{"formula": "tetragonal Ga2 Ge1 N4 Zn1", "sg": "No. 82", "xc": "hybrid DFT (HSE06)", "E_f [eV per atom]": -0.39}
{"formula": "H–Ge₃–H hole-doped to 1.65×10¹³ cm⁻² at a strain of +1%", "xc": "DFT (r2SCAN)", "Vg [V]": -1.39, "capacitance-equivalent thickness t_CET [nm]": 1.74}
{"formula": "rhombohedral K1 S2 Sc1", "sg": "No. 166", "xc": "DFT (PBE)", "total magnetic moment per atom [μ_B/atom]": 0.00}
{"formula": "Pb2MoO5", "sg": "C2/m", "xc": "DFT (r2SCAN)", "cell volume per atom [Å^3/atom]": 17.5, "lab value": "volume 16.98 Å³/atom (diffraction)"}
{"formula": "rhombohedral Cl6 K1 Mg2 Na1", "sg": "No. 146", "xc": "r2SCAN+rVV10", "self-trapped hole (STH) binding energy [eV]": 1.08, "depth of the hole polaron level [eV]": 3.00}
{"formula": "Ba4SbI5", "sg": "Immm", "xc": "hybrid DFT (HSE06)", "computed electronic band gap [eV]": 1.96}
{"formula": "orthorhombic Ag3 Ba5 Cu1 Ni1", "sg": "No. 36", "xc": "DFT (r2SCAN)", "E_f [eV per atom]": -0.12}
{"formula": "hexagonal Ir2 Ra1", "sg": "No. 191", "xc": "DFT (PBE)", "total magnetic moment per atom [μ_B/atom]": 0.00}
{"formula": "Na2Ba2Ta3O10", "sg": "I4/mmm", "case": "(001) surface", "xc": "DFT (r2SCAN)", "electron work function [eV]": 2.46}
{"formula": "cubic Mo3 Sb1", "sg": "No. 223", "xc": "DFT (r2SCAN)", "E_f [eV per atom]": 0.11}
{"formula": "hexagonal (2H) GaN of thickness 20 µm and dopant concentration 2.8·10¹⁶ cm⁻³", "xc": "DFT (PBEsol)", "energy above the parent binary compounds [meV/atom]": 0.0}
{"formula": "monoclinic Cs2 O2 Pb1(010)", "sg": "No. 14", "xc": "r2SCAN+rVV10", "valence band maximum below the vacuum level [eV]": 3.36}